Computed values

We ran an estimate of Ce³⁺'s light (r²SCAN+U ΔSCF and a learned potential's force constants) on thortveitite-type calcium pyroarsenate [C2/m, #12] (remark: in a strongly distorted host) and found that its predicted Stokes shift ΔS of the Ce³⁺ activator is 0.19 eV and its estimated PL linewidth of each Ce(III) doublet component at T = 300 K is 186 meV.